Computed values

We ran HISS on the (010) surface of TaAs2 [C2/m] (8.4 Å film) and found that its calculated band gap is 0.00 eV.

We ran HSE06+D3 on an atomically thin sheet of SbSeCl [R-3m, no. 166] (3 layers) and found that its energy of cleavage is 0.18 J/m2.

When the (110) surface plane of Ga2PBi [I-42d, no. 122] (4.2 Å film) is calculated with DFT (r2SCAN), the surface formation energy is 0.43 J/m2.

We ran r2SCAN+D4 on Na3Sr3Sb2Bi [P-62m] and found that its harmonic mean of the directional hole effective masses is 0.308 mₑ.

We ran DFT (r2SCAN) on the (0001) surface plane of Al2YbGe2 [P-3m1, no. 164] (6.7 Å film) (remark: doubtful) and found that its film thickness t from the outermost nuclear positions is 4.724 Å.

When the (100) surface plane of Sn3Ir2 [C2/c, no. 15] (9.9 Å film) is calculated with DFT (PBEsol), the density of states within about 0.2 eV of the Fermi energy is 0.499 states/eV per atom.

We ran DFT (LDA) on scheelite-type ScVO4 [I41/a] and found that its calculated largest energy gap near the Fermi level is 2.479 eV and its calculated gap between the highest occupied and lowest unoccupied levels is 2.479 eV. In the lab, ScVO4 (I41/amd) shows an optical gap of 3.49 eV (77 K, lowest band of the luminescence excitation spectrum).

When the (110) surface plane of AgScBaS2Se [Cmcm, no. 63] (7.7 Å film) is calculated with vdW-DF-C09 (remark: doubtful: it includes the strain energy of another functional's geometry), the surface formation energy is 0.73 J/m2.

We ran r2SCAN+D3(BJ)-ATM on a B substitutional on C (BC) (site 1 of 3) in Ag2CO3 [P-6, no. 174] (1 in 6) (remark: doubtful: the moment doesn't fit the electron count, so bands are partly filled on this k-mesh) and found that its net magnetic moment of the simulation cell (spin only) is 0.778 Bohr magnetons and its largest local magnetic moment (spin contribution) is 0.052 Bohr magnetons.

When the (11-20) surface plane of MoZnF6 [R-3, no. 148] (7.8 Å film) is calculated with HSE12s, the largest local magnetic moment (spin contribution) is 1.378 Bohr magnetons.

We ran MS1 on a Bi substitutional on As (BiAs) in ZnPd7As2Te2 [I4/mmm, no. 139] (1 in 4) (remark: doubtful: it includes the strain energy of another functional's geometry) and found that its substitution energy is 0.77 eV.

When a neutral Ga interstitial in La2Pd3Ga4Sn [P-4m2] (30-atom cell) is calculated with HSE03, the density of states within about 0.4 eV of the Fermi energy is 0.381 states/eV per atom.

We ran MACE-MPA-0 (machine-learned potential) on Sn2Ga3CoSc3 [P-62m, no. 189] and found that its Voigt–Reuss–Hill shear modulus is 33.95 GPa, its E_VRH is 88.70 GPa, its elastic tensor component C11 is 104.2 GPa, its elastic tensor component C12 is 61.19 GPa, its elastic tensor component C13 is 58.04 GPa and its elastic tensor component C33 is 126.5 GPa.

We ran hybrid DFT (HSE06) on a Si substitutional on Ga (SiGa) (site 2 of 3) in Ga3Rh4Hf [P4/mmm, no. 123] (1 in 12) and found that its density of states within about 0.4 eV of the Fermi energy is 0.274 states/eV per atom.

We ran DSH on MgCd3Zn2O6 [Pm] and found that its calculated largest energy gap near the Fermi level is 2.357 eV and its calculated gap between the highest occupied and lowest unoccupied levels is 2.357 eV.

When a H substitutional on O (HO) (site 3 of 4) in Bi2SrO4 [C2/m, no. 12] (1 in 16) is calculated with MACE-MPA-0+D3(BJ) (machine-learned potential), the substitution energy is 3.32 eV.

When the (010) surface plane of Zn2SnMgO4 [Cm, no. 8] (5.0 Å film) is calculated with DFT (r2SCAN), the average nearest-neighbour interatomic distance is 1.931 Å, the film thickness t from the outermost nuclear positions is 4.057 Å and the shortest interatomic distance is 1.868 Å.

We ran DFT (PBEsol) on Co6Ru3InMg2C3 [C2/m, no. 12] and found that its crystal density is 8.277 g/cc, its average nearest-neighbour interatomic distance is 2.069 Å, its lattice parameter a is 9.605 Å, its cell length b is 5.361 Å, its c-axis length is 6.679 Å and its angle between the a and c axes of the conventional cell is 92.70 degrees.

We ran hybrid DFT (HSE06) on YScRhPt [P4mm] and found that its density of states within about 0.4 eV of the Fermi energy is 0.437 states/eV per atom.

We ran hybrid DFT (HSE06) on a neutral missing Se atom (VSe) (site 1 of 3) in Zn7Se6Te [Imm2, no. 44] (28-atom cell, from the pure elements) (remark: doubtful: it includes the strain energy of another functional's geometry) and found that its energy of formation is 3.60 eV.

When MoW2Ge2Si4 [I4mm, no. 107] is calculated with rev-vdW-DF2, the density of states within about 0.2 eV of the Fermi energy is 0.128 states/eV per atom.

When a film, in (010) orientation, of InCaBr3 (about 14 Å thick, with Ag for the outermost In) is calculated with HISS+SOC, the calculated lowest direct band-gap energy E_dir is 4.147 eV.

When a neutral Cr-on-Ti antisite (CrTi) in Hf2TiCr2N5 [R-3m, no. 166] (40-atom cell) is calculated with DFT (PBEsol) (remark: doubtful), the net magnetic moment of the simulation cell (spin only) is 20.53 Bohr magnetons.

We ran DFT (PBEsol) on the (110) surface plane of FeSi2 [Fm-3m, no. 225] (5.7 Å film) and found that its density of states within about 0.2 eV of the Fermi energy is 0.691 states/eV per atom.

When the (11-20) surface plane of NiCsBr3 [P63/mmc, no. 194] (14.8 Å film) is calculated with DFT (PBEsol), the surface formation energy is 0.16 J/m2.

When RhCoVNb5 [Pmm2, no. 25] is calculated with DFT (LDA), the density of states within about 0.4 eV of the Fermi energy is 1.050 states/eV per atom.

When a Co substitutional on Ni (CoNi) (site 3 of 5) in AlNi12As3 [P4/mmm, no. 123] (4.17% Co) is calculated with DFT (r2SCAN), the density of states within about 0.4 eV of the Fermi energy is 0.759 states/eV per atom.

We ran r2SCAN+rVV10 on an I substitutional on Se (ISe) (site 6 of 8) in ordered Hf0.5Zr0.5TaSe4 [Cm, no. 8] (1 in 16) and found that its lattice parameter a is 25.95 Å, its cell length b is 3.640 Å, its c-axis length is 6.336 Å, its avg. dopant–NN distance (3 neighbors) is 2.927 Å and its change in cell volume per atom is 3.001 %.

We ran MS-B86bl on Au substituting for Mg (site 1 of 2) in MgS2O7 [P-1] (1 in 4) and found that its net magnetic moment of the simulation cell (spin only) is 1 Bohr magnetons and its largest local magnetic moment (spin contribution) is 0.599 Bohr magnetons.

When Se substituting for As in a sheet of AsP3 (1 in 12) is calculated with DFT (PBEsol), the net magnetic moment of the simulation cell (spin only) is 1 Bohr magnetons and the largest local magnetic moment (spin contribution) is 0.300 Bohr magnetons.

We ran r2SCAN-L on Mo2NbVO10 [P4mm, no. 99] and found that its density of states within about 0.4 eV of the Fermi energy is 0.269 states/eV per atom, its spin polarisation near the Fermi level is -11.34 % and its largest local magnetic moment (spin contribution) is 0.769 Bohr magnetons.

When the (311) surface plane of alpha-Po (11.9 Å film) is calculated with HSE12s, the WF is 4.79 eV.